First-principles data

- trigonal Ge2Ga2Te5 (P-3m1, no. 164), 2 GPa: rVV10 DOS at E_F 0.395 states/eV per atom
- orthorhombic FeSnH2 (Cmmm, no. 65): DFT-PBEsol density of states within about 0.2 eV of the Fermi energy 0.694 states/eV per atom, degree of spin polarisation around E_F -54.50 %, largest on-site spin moment 2.034 μ_B
- tetragonal Sn3CdSe4 (P4mm, no. 99): rev-vdW-DF2 (remark: doubtful) density of states within about 0.2 eV of the Fermi energy 0.232 states/eV per atom
- trigonal Mo3TiSe4Te4 (P3m1, no. 156): r²SCAN+rVV10 (remark: doubtful: it includes the strain energy of another functional's geometry) formation energy per atom -0.58 eV atom⁻¹
- TiSiC2 (P63mc): PET-OMat-S (machine-learned potential) formation energy per atom -0.10 eV atom⁻¹
- rhombohedral Au4Y3 (R-3, no. 148): DFT-PBEsol V/N 21.7 Å3/atom
- trigonal Y3Si2Cl (P-3m1, no. 164): PET-OMAD-S (machine-learned potential) V/N 23.7 Å3/atom
- rhombohedral CrAgSe2 (R3m, no. 160): PBE0 theoretical E_gap 1.58 eV [expt.: band gap = 0.5 eV (ordered layered phase, single crystal, optical conductivity from reflectivity)]
- hexagonal ZrN (P63/mmc, no. 194): SevenNet-l3i5 (machine-learned potential) formation energy per atom -1.37 eV atom⁻¹ [expt.: ZrN (Fm-3m): formation enthalpy = -87 kcal/mol (298 K)]
- monoclinic NiPt2TiSi4 (Pm, no. 6), biaxially strained by +1.6% in the (010) plane: DFT-r2SCAN theoretical E_gap 0.00 eV
- monoclinic ordered W0.5Mo0.5Ge0.75Si1.25 (Pm, no. 6), uniaxially strained by +2% along [010]: DFT-PBEsol theoretical E_gap 0.00 eV
- trigonal CuAgBr2 (P3m1, no. 156), biaxially strained by +1% in the (0001) plane: optB88-vdW reciprocal of the direction-averaged inverse hole effective mass 0.702 mₑ
- hexagonal V4HfC3 (P63/mmc, no. 194), uniaxially strained by -1% along [0001]: DFT-r2SCAN mean transverse strain ε_trans 0.229 %
- tetragonal ordered Hf0.5Zr0.5O2 (P-4m2, no. 115), (001) in-plane biaxial strain of +3.6%, no out-of-plane cell relaxation: HSE06@PBE theoretical lowest direct band-gap energy E_dir 5.765 eV
- trigonal SnCd2Se2Te (P3m1, no. 156), 1.5 GPa: WC density of states within about 0.2 eV of the Fermi energy 0.141 states/eV per atom
- KNbSe3 (R3m): DFT (LDA) V/N 25.5 Å3/atom